Benchmark for Cs2MgSn3Se8 (P212121)

Density: calculated: r2SCAN+rVV10 4.56 g/cm³ | expt.: 4.553 g/cm³ (orthorhombic, calculated from X-ray cell)
Band gap: calculated: PBE0 3.16 eV; G₀W₀@HSE06, on the r2SCAN+rVV10 structure 2.87 eV; r2SCAN0, on the r2SCAN+rVV10 structure 3.03 eV; LDA 0.95 eV; r2SCAN+D4 1.74 eV; PBE 1.34 eV; r2SCAN+D3 1.71 eV; TASK, on the r2SCAN+rVV10 structure 2.28 eV; LAK 1.84 eV; r2SCAN0 3.33 eV; r2SCAN 1.76 eV; G₀W₀@r2SCAN, on the r2SCAN+rVV10 structure 2.69 eV; optB88-vdW 1.03 eV; PBEsol 1.15 eV | expt.: 1.92 eV (orthorhombic)
Volume: calculated: PBE0 36.8 Å³/atom; HSE06+D3 31.57 Å³/atom; HSEsol 33.6 Å³/atom; r2SCAN+D3 33.5 Å³/atom; r2SCAN+rVV10 33.21 Å³/atom; PBE 37.46 Å³/atom; optB88-vdW 33.72 Å³/atom; revPBE+D3 32.47 Å³/atom; vdW-DF-cx 32.68 Å³/atom; rev-vdW-DF2 33.31 Å³/atom; PBEsol 32.89 Å³/atom; vdW-DF2 37.33 Å³/atom; r2SCAN 35.11 Å³/atom; LDA 30.59 Å³/atom | expt.: 33.29 Å³/atom (293 K, diffraction)